First-principles data

At the rVV10 level, CsLaTe₂ (space group R3m) shows an effective mass of electrons of 0.61 m0.
At the AM05 level, Ba₃S₂Te (space group P3̄m1) (remark: without LO-TO splitting) shows a highest-frequency Γ mode without LO–TO splitting of 216 cm^-1.
According to PBEsol+DMFT, NiO (space group P4₂/mmc) has a max. long-lived d moment (PM state) of 1.803 μB and a maximum instantaneous local moment of a d shell of 1.859 μB.
At the BEEF-vdW level, Hf2PSe2 (space group R-3m) shows a ΔHf of -1.30 eV per atom.
According to PBEsol, Pb₃HgS₂Te₂ (space group P3m1) (at the lattice parameters of Cd₃HgS₂Te₂) (remark: doubtful: the gap is so narrow that the bands may be crossed or inverted) has a theoretical smallest valence-to-conduction band gap at the same k-point of 0.196 eV.
At the r2SCAN level, BaSrH₃I (space group C2/m) shows an effective mass of electrons of 0.71 m0.
According to LDA, RbCdP (space group P6̄m2) has a theoretical energy band gap of 0.33 eV.
At the WC level, TiTa (space group P2₁/m) shows a volume per atom of 17.2 Å³ per atom.
According to rev-vdW-DF2, PtAl4 (space group R-3m) has a density of states within about 0.2 eV of the Fermi energy of 0.385 states/eV per atom.
At the PET-OMAD-S (machine-learned potential) level, zinc-blende GaSb (space group F-43m) (at 4 GPa) shows an aggregate compressional wave velocity VP of 4.120 km/s, a transverse sound velocity vt of the polycrystalline aggregate of 2.082 km/s and a Debye temperature from elastic constants of 232.8 K. In experiments on GaSb (F-43m) at ambient pressure, the longitudinal speed of sound is 4.26 km/s (298 K), the transverse speed of sound is 2.52 km/s and the Debye temperature is 265 K (bulk value).
According to BLYP, Sr₂CoZnO₂Se₂ (space group P3m1) (remark: not the ground state) has a net magnetization of 0.38 μB/atom.
At the HSE06 level, LiYAuGa (space group F-43m) shows a theoretical energy band gap of 0.44 eV.
According to r2SCAN, NaLi₂BiBr₆ (space group R3) has a volume per atom of 28.2 Å³ per atom.
At the PET-MAD-S 1.6 (machine-learned potential) level, SnGe₃RuP₄ (space group P1) shows a volume per atom of 19.2 Å³ per atom.
At the r2SCAN level, NiGe (space group Pmmn) (at the lattice parameters of NiSi) (remark: without LO-TO splitting) shows a highest-frequency Γ mode without LO–TO splitting of 337 cm^-1.
At the PBEsol level, Cu₁₀InSn (space group C2/m) (remark: without LO-TO splitting) shows a highest-frequency Γ mode without LO–TO splitting of 240 cm^-1.
According to r2SCAN, lonsdaleite Si (biaxially strained by +3% in the (101̄0) plane) has a volume per atom of 21.1 Å³ per atom. When unstrained Si (Fd-3m) is measured, the volume is 20.02 Å³/atom (298 K, diffraction).
According to PBEsol, La₂Cu₂SbP (space group P6̄m2) has a directionally averaged resistivity–mean free path product of 16.16 10⁻¹⁶ Ω m², a resistivity–mean free path product in the basal plane of 12.92 10⁻¹⁶ Ω m², a ρλ figure of merit for c-axis transport of 32.42 10⁻¹⁶ Ω m², a Poisson's ratio νH in the Hill approximation of 0.263, an aggregate compressional wave velocity VP of 4.776 km/s and a transverse sound velocity vt of the polycrystalline aggregate of 2.709 km/s.
According to PBEsol, NaSbTe₂ (space group P4mm) (remark: without LO-TO splitting) has a highest-frequency Γ mode without LO–TO splitting of 179 cm^-1.
According to PBEsol, TiAl2 (space group Cmmm) has a total EPC strength λ of 0.191 and a 300 K electron mean free path of 10.91 nm.
According to PBEsol, NbRh₂Hg (space group I4/mmm) (ε_biax = +2% in the (001) plane, all other strains zero) has a density of states within about 0.2 eV of the Fermi energy of 0.443 states/eV per atom, an average electron speed at the Fermi level of 5.296 10⁵ m/s, an E_strained − E_unstrained of 17.36 meV/atom and an average of the two in-plane principal stresses (tension taken as positive) of 8.450 GPa.
At the HSE06 level, CsKAuAs (space group Ama2) shows a lowest zone-centre optic mode frequency (negative when imaginary) of 36.32 cm^-1.
At the MACE-MPA-0 (machine-learned potential) level, KPN₂ (space group Fd3̄m) shows an aggregate compressional wave velocity VP of 9.482 km/s, a transverse sound velocity vt of the polycrystalline aggregate of 5.501 km/s and a Debye temperature from elastic constants of 768.2 K.
According to HISS, Sc₆NiRu₂Ir₃ (space group C2/m) has a theoretical energy band gap of 0.00 eV.
According to PBEsol, Mg6SSe2Te3 (space group Pm) has a volume per atom of 28.8 Å³ per atom.
At the r2SCAN level, Ba₂AuN (space group R3̄m) shows a volume per atom of 28.2 Å³ per atom.
At the r2SCAN+D3(BJ) level, 2H-TaS₂ (space group P6₃/mmc) (uniaxial [11̄00] strain of +3%, laterally clamped) shows a ⟨dNN⟩ of 2.472 angstrom, a shortest S–neighbor distance in the first coordination shell of 2.472 angstrom and a d_max from S to its first coordination shell of 2.494 angstrom.
At the r2SCAN level, Y₄O (space group Pm3̄m) (at the lattice parameters of La₄O) shows a density of states within about 0.2 eV of the Fermi energy of 1.634 states/eV per atom.
According to r2SCAN, Hf2PbSiO8 (space group Cmm2) has a volumetric mass density of 8.604 g/cc, a ⟨dNN⟩ of 1.923 angstrom, an a of 6.641 angstrom, a b lattice parameter of 6.682 angstrom, a lattice parameter c of 6.265 angstrom and a mean Pb-site bond distance (CN = 6) of 2.164 angstrom.
At the r2SCAN level, Sc₂GeTe (space group P6₃/mmc) (uniaxial [112̄0] strain of +3.6%, laterally clamped) shows a ⟨dNN⟩ of 2.811 angstrom, a shortest Sc–neighbor distance in the first coordination shell of 2.742 angstrom and a d_max from Sc to its first coordination shell of 3.049 angstrom.
According to r2SCAN, Zn₃Se₂Te (space group P3m1) (remark: without LO-TO splitting) has a highest-frequency Γ mode without LO–TO splitting of 227 cm^-1.
According to MACE-MPA-0 (machine-learned potential), RbKLiBi (space group P2₁/m) has a ΔHf of -0.40 eV per atom.